Calculated properties

Ba2EuSi6 in P-3m1, No. 164 was studied in PBEsol (remark: doubtful), where its D(E) averaged from about 0.2 eV below to about 0.2 eV above E_F equals 0.534 states/eV per atom and its spin polarization near the Fermi level equals 28.51 %.

Mo3VS8 in Pmm2 (+1% biaxial strain in the (010) plane, other dimensions held) was studied in r2SCAN, where its D(E) averaged from about 0.4 eV below to about 0.4 eV above E_F equals 0.227 states/eV per atom.

strontium aluminum tantalate in P4/mmm, No. 123 (+1% [100] uniaxial strain) was studied in HSE06@PBE, where its computed E_g (direct) equals 3.548 eV.

MgO8W2Zn in P2, No. 3 (+3% (001) biaxial strain) was studied in GW (G₀W₀@PBEsol), where its computed E_g (direct) equals 4.721 eV.

A two-dimensional structure of vanadium(IV) sulfide (biaxial in-plane strain ε = +2.4%) was studied in PBEsol (remark: doubtful: the cells may be in different spin or electronic states, so their differences needn't come from the stated change), where its work function equals 5.58 eV.

FeLiO4Pd2 in C2/m, No. 12 was studied in PBE, where its D(E) averaged from about 0.2 eV below to about 0.2 eV above E_F equals 0.490 states/eV per atom, its spin polarization near the Fermi level equals -26.47 % and its max. atomic spin moment m_s equals 1.957 μ_B.

InTe in P63/mmc (on the lattice of InSe) was studied in PBE+D3(BJ) (remark: without LO-TO splitting), where its highest Γ-point phonon frequency equals 238 cm-1.

MoO4W in P-6m2, No. 187 was studied in PBE+D3(BJ), where its m_e* equals 0.65 mₑ.

Within r2SCAN, AsSbZn3 in Pm-3m, No. 221 (remark: doubtful) is found to have a D(E) averaged from about 0.2 eV below to about 0.2 eV above E_F of 0.803 states/eV per atom.

Within PBE0, Sc2GeSiO7 in Cm (at 4 GPa) is found to have a computed E_g (direct) of 7.393 eV.

A two-dimensional structure of PbSSeSn was studied in HSE06 (remark: doubtful), where its computed VBM–CBM gap equals 1.39 eV.

K2MgO4Zr in F-43m, No. 216 was studied in PBE, where its a-axis lattice constant equals 8.937 angstrom, its ρ equals 2.398 g cm⁻³ and its avg. NN distance r_NN equals 2.372 angstrom.

Within BLYP+D3, MgO4Zn3 in Pmm2, No. 25 (-1.5% (001) biaxial strain) is found to have an E_strained − E_unstrained of 1.056 meV atom⁻¹ and an average of the two in-plane principal stresses (tension taken as positive) of -0.974 GPa.

C2SiZr in P63mc, No. 186 was studied in SCAN, where its m_e* equals 0.50 mₑ.

AgCrSSe in R3m (+1.5% uniaxial strain along [0001]) was studied in PET-OMat-S (machine-learned potential), where its volume equals 20.1 Å^3/atom.

Within PBEsol, CrGa4 in Immm, No. 71 (remark: not the ground state) is found to have a net magnetic moment μ of 0.37 Bohr magnetons per atom.

Within PET-OMat-S (machine-learned potential), Cu3Au-type Cu3Pd (-1% (001) biaxial strain) is found to have an E_strained − E_unstrained of 1.254 meV atom⁻¹ and an average of the two in-plane principal stresses (tension taken as positive) of -1.625 GPa.

BrClLi6O2 in P4/mmm, No. 123 (+2% (001) biaxial strain) was studied in PBEsol, where its m_e* equals 0.43 mₑ.

Within PBEsol, CSn6 in P-31c, No. 163 is found to have a computed VBM–CBM gap of 0.00 eV.

MgTi in Pm-3m, No. 221 was studied in r2SCAN+rVV10 (remark: doubtful: it includes the strain energy of another functional's geometry), where its heat of formation equals 0.26 eV per atom.

H4Pt in I41md, No. 109 (-1% (001) biaxial strain) was studied in PBEsol, where its a-axis lattice constant equals 5.217 angstrom, its c lattice constant equals 5.663 angstrom, its ρ equals 8.580 g cm⁻³, its avg. NN distance r_NN equals 1.613 angstrom, its minimum first-shell coordination distance d_min of Pt equals 1.562 angstrom and its distance from platinum to the furthest atom in its first coordination sphere equals 1.839 angstrom.

Within SCAN, Al5Cr in P6322, No. 182 (biaxially strained by +1.5% in the (0001) plane, cell otherwise fixed) is found to have a D(E) averaged from about 0.4 eV below to about 0.4 eV above E_F of 0.314 states/eV per atom.

AlC2GeSc4 in P-6m2, No. 187 (+3% [0001] uniaxial strain) was studied in PBEsol, where its computed VBM–CBM gap equals 0.00 eV.

Fe2NiPt in Cmmm, No. 65 was studied in PBE, where its heat of formation equals -0.14 eV per atom.

Within PBE+D3(BJ), TaWSSe3 in P3m1 (-1.5% uniaxial strain along [11-20]) is found to have an a-axis lattice constant of 3.316 angstrom, a c lattice constant of 12.56 angstrom, a ρ of 8.882 g cm⁻³, an avg. NN distance r_NN of 2.516 angstrom, a minimum first-shell coordination distance d_min of Ta of 2.566 angstrom and a distance from tantalum to the furthest atom in its first coordination sphere of 2.580 angstrom.

CuH2 in P42/mnm, No. 136 was studied in PET-MAD-S 1.6 (machine-learned potential), where its volume equals 7.1 Å^3/atom.

Within MACE-MPA-0+D3(BJ) (machine-learned potential), In2LaO6P in P-3m1, No. 164 is found to have a min. optical phonon freq. at Γ (imag. as negative) of -456.7 cm-1.

C40 tungsten silicide was studied in PBEsol, where its volume equals 13.3 Å^3/atom. As measured, WSi2 (I4/mmm) has a volume of 13.48 Å³/atom (diffraction).

Within revPBE, HfO6RuSr2 in I4/m, No. 87 (-2.4% [110] uniaxial strain) is found to have a D(E) averaged from about 0.2 eV below to about 0.2 eV above E_F of 0.276 states/eV per atom, a spin polarization near the Fermi level of -99.04 % and a max. atomic spin moment m_s of 1.341 μ_B.

Al2Ta in P6222, No. 180 was studied in AM05, where its volume equals 16.4 Å^3/atom.

Al2In2PSb3 in P3m1, No. 156 was studied in PET-OMAD-S (machine-learned potential), where its heat of formation equals -0.12 eV per atom.

Within r2SCAN, B2HgO6Sr2 in R-3m, No. 166 (-2% (0001) biaxial strain) (remark: doubtful) is found to have a hole effective mass (harmonic mean over directions) of 1.260 mₑ.